Simulation summary

Task: estimate the PBEsol result for YTaN2O (P2_1/c).
Answer: polycrystalline shear modulus in the Voigt-Reuss-Hill approximation 97.81 GPa, Young's modulus E in the Hill approximation 254.0 GPa, Poisson's ratio (Voigt–Reuss–Hill average) 0.299, polycrystalline longitudinal elastic wave velocity vl 6.333 km/s and speed of sound (shear waves, polycrystal) 3.393 km/s

Q: What does MACE-MPA-0 (machine-learned potential) give for Zr3Ti3CoSeS (P-6)?
A: The elastic stiffness coefficient c44 is 79.15 GPa, the Poisson's ratio (Voigt–Reuss–Hill average) is 0.322, the polycrystalline longitudinal elastic wave velocity vl is 5.881 km/s, the speed of sound (shear waves, polycrystal) is 3.014 km/s and the ΘD (elastic) is 392.3 K.

Task: estimate the HISS result for borazine (BNH2) (at 1 GPa).
Answer: calculated band gap 6.74 eV

Task: estimate the PBEsol result for Ta3AgAu2Zn6 (Cmmm).
Answer: B0 154 GPa

Task: estimate the rMGGAC result for C16H15 (P-1) (at 2 GPa).
Answer: calculated band gap 1.30 eV

Task: estimate the r2SCAN result for TiW2TaCo8 (P3m1).
Answer: formation energy from the elements -0.05 eV per atom

Q: What does r2SCAN give for PbB2Te4 (I422)?
A: The formation energy from the elements is 0.08 eV per atom.

Task: estimate the PBEsol result for RhBO3 (R-3c).
Answer: elastic stiffness coefficient c33 246.2 GPa, elastic stiffness coefficient c44 131.7 GPa, Poisson's ratio (Voigt–Reuss–Hill average) 0.288, polycrystalline longitudinal elastic wave velocity vl 8.007 km/s, speed of sound (shear waves, polycrystal) 4.366 km/s and ΘD (elastic) 700.2 K

Task: estimate the PBEsol result for Mn2CoPt2Pd3 (Amm2) (at 10 GPa).
Answer: longest Pd bond length in the first coordination shell 2.728 Å and ΔV/V -4.654 %

Task: estimate the r2SCAN result for Pd2NiSn (P4/nmm).
Answer: V/N 14.9 Å³ per atom

Q: What does PET-OMat-S (machine-learned potential) give for Pd3Si4 (C2/m) (+2% equibiaxial strain in (001))?
A: The elastic strain energy is 6.591 meV per atom and the mean in-plane stress (negative in compression) is 3.259 GPa.

Q: What does PBEsol give for CdMn3Se2Te2 (R3m) (at 2 GPa) (remark: not the ground state)?
A: The lattice parameter a is 4.232 Å, the unit-cell parameter c is 41.65 Å, the crystal density is 5.324 g cm⁻³, the ⟨dNN⟩ is 2.549 Å, the min. Se–1NN distance is 2.464 Å and the longest Se bond length in the first coordination shell is 2.605 Å.

Q: What does MACE-MPA-0 (machine-learned potential) give for Ca2YTe3 (P-3m1)?
A: The V/N is 31.3 Å³ per atom.

Task: estimate the r2SCAN result for RhNi3Al4 (P4/mmm) (remark: without LO-TO splitting).
Answer: maximum zone-center phonon frequency (no LO-TO splitting) 405 cm-1

Task: estimate the PET-MAD-S 1.6 (machine-learned potential) result for RuNiCu (Imm2) (at 2.5 GPa).
Answer: V/N 11.7 Å³ per atom

Q: What does revTPSS give for VTaNbN3 (P3m1) (at 12 GPa)?
A: The calculated band gap is 0.00 eV.

Task: estimate the r2SCAN-L result for HfZrSi2C4 (P3m1).
Answer: formation energy from the elements -0.16 eV per atom

Q: What does TPSS give for Mg5Pd4Ni (P4/mmm) (remark: doubtful)?
A: The density of states within about 0.2 eV of the Fermi energy is 0.330 states/eV per atom.

Q: What does PET-OMAD-S (machine-learned potential) give for NaBiS2 (Cm)?
A: The B0 is 35 GPa.

Task: estimate the MACE-MPA-0 (machine-learned potential) result for Ni2CuAl6 (Immm).
Answer: B0 104 GPa

Task: estimate the HISS+SOC result for C8H5FN2O6 (P-1).
Answer: calculated band gap 4.33 eV

Q: What does PBEsol give for ThRhP (F-43m) (remark: doubtful)?
A: The mh* (harmonic average over directions) is 0.681 mₑ.

Task: estimate the PET-OMat-S (machine-learned potential) result for ScInAl2N4 (C2/m).
Answer: formation energy from the elements -0.95 eV per atom

Q: What does WC give for TaCo3 (P6_3/mmc) (remark: doubtful: it includes the strain energy of another functional's geometry)?
A: The relative energy vs. the R-3m polymorph is 6.19 meV per atom.

Task: estimate the r2SCAN result for PbSnZnSe3 (Imm2).
Answer: lattice parameter a 4.022 Å, cell parameter along the b axis 5.995 Å, unit-cell parameter c 12.71 Å, crystal density 6.805 g cm⁻³ and ⟨dNN⟩ 2.750 Å

In the lab, PdIn (Pm-3m) shows a band gap of 0 eV (B2, a metal, no gap).
Q: What does PBEsol+SOC give for PdIn (Pm-3m)?
A: The calculated band gap is 0.00 eV.

Q: What does PBEsol give for FeCo2Pt5 (Cmmm)?
A: The density of states within about 0.2 eV of the Fermi energy is 1.164 states/eV per atom, the spin polarisation of the electronic states near the Fermi level is -44.16 % and the largest local spin magnetic moment μ_spin is 3.003 μB.

Q: What does r2SCAN+D3(BJ)-ATM give for GeSeTe (Immm) (at 1.5 GPa)?
A: The V/N is 28.8 Å³ per atom.

Q: What does r2SCAN+D3(BJ) give for Al4TeSe2S (P3m1)?
A: The formation energy from the elements is -0.73 eV per atom.

When S (R-3) at ambient pressure is measured, the highest zone-centre phonon is 471 cm⁻¹ (183 K, Raman).
Task: estimate the LDA result for cyclohexasulfur (S) (at 1.5 GPa) (remark: without LO-TO splitting).
Answer: maximum zone-center phonon frequency (no LO-TO splitting) 438 cm-1

Q: What does r2SCAN give for Mg3Cd2HgTe6 (Cm) (uniaxial strain ε = +1.5% along [100])?
A: The V/N is 34.7 Å³ per atom.

Task: estimate the r2SCAN result for Pd2Cu2Ag3 (Cm) (+3% equibiaxial strain in (010)).
Answer: lattice parameter a 9.161 Å, cell parameter along the b axis 3.632 Å, unit-cell parameter c 6.413 Å, crystal density 10.43 g cm⁻³, ⟨dNN⟩ 2.683 Å and min. Cu–1NN distance 2.639 Å